Computed values

crystal & space group & case & experimental value & functional & remark & E$_{form}$ [eV atom⁻¹] \\
\hline
HfVMoSi6 & P2 & - & - & DFT (PBE) & - & -0.45 \\
tetragonal ordered GaP$_{0.5}$Sb$_{0.5}$ & P$\bar{4}$m2 & - & - & r²SCAN+rVV10 & - & -0.28 \\
orthorhombic tantalum chromium carbide Ta$_{2}$CrC$_{3}$ & Immm & - & - & DFT (PBEsol) & - & -0.38 \\
monoclinic ordered CdSe$_{0.25}$Te$_{0.75}$ & Pm & - & - & DFT (LDA) & doubtful: it includes the strain energy of another functional's geometry & -0.37 \\
monoclinic thallium gold oxide TlAu$_{7}$O$_{4}$ & C2/m & - & - & DFT (PBEsol) & - & 0.02 \\
HfTaNb2N4 & P2/m & - & - & DFT (PBE) & - & -1.17 \\
rhombohedral molybdenum nickel telluride Mo$_{6}$NiTe$_{8}$ & R$\bar{3}$ & - & - & DFT (PBEsol) & - & -0.15 \\
trigonal strontium silicide SrSi$_{2}$ & P$\bar{3}$m1 & - & SrSi2 (I41/amd): formation enthalpy = -120.9 kJ/mol (298 K, Knudsen effusion mass spectrometry and weight loss) & PET-OMAD-S (machine-learned potential) & - & -0.42 \\
AuScTe2 & P-3m1 & - & - & PET-OMat-S (machine-learned potential) & - & -0.68 \\
cubic ordered Cd$_{0.5}$Zn$_{0.5}$In$_{2}$O$_{4}$ & F$\bar{4}$3m & - & - & DFT (PBE) & doubtful: it includes the strain energy of another functional's geometry & -1.41 \\
rhombohedral GaInNAs & R3m & - & - & DFT (PBEsol) & - & -0.11 \\
Al3GaH12 & R-3m & - & - & PBEsol+D3 & - & 0.05 \\
tetragonal intermetallic Ni$_{9}$Pt$_{2}$Pd & P4/mmm & - & - & SevenNet-l3i5 (machine-learned potential) & - & -0.05 \\
tetragonal ordered AgAl$_{0.5}$Ga$_{0.5}$Te$_{2}$ & I$\bar{4}$ & - & - & WC & doubtful: it includes the strain energy of another functional's geometry & -0.26 \\
Pt4SSe4Te3 & Pm & - & - & r²SCAN+D3(BJ) & - & -0.42 \\
YNi2Si2 & I4/mmm & - & - & MACE-MPA-0 (machine-learned potential) & - & -0.86 \\
orthorhombic titanium niobium nitride Ti$_{2}$NbN$_{3}$ & Pmmm & - & - & DFT (r2SCAN) & - & -1.70 \\
SnSiC2 & P3m1 & P3m1 order with 12% unlike pairs & - & DFT (PBEsol) & - & 0.41 \\
LiMg14Hf & Amm2 & - & - & PET-OMat-S (machine-learned potential) & - & 0.05 \\
tetragonal tin zirconium lead oxide Sn$_{2}$ZrPbO$_{6}$ & P4/mmm & - & - & SevenNet-l3i5 (machine-learned potential) & - & -1.47 \\
monoclinic PbSi$_{2}$S & Cm & - & - & DFT (LDA) & - & 0.02 \\
Sc2InAl2N5 & C2/m & - & - & DFT (r2SCAN) & - & -1.35 \\
Pb2TeS & R-3m & - & - & DFT (r2SCAN) & - & -0.57 \\
211 MAX phase AlNb$_{2}$C & - & - & - & AM05 & doubtful: it includes the strain energy of another functional's geometry & -0.60 \\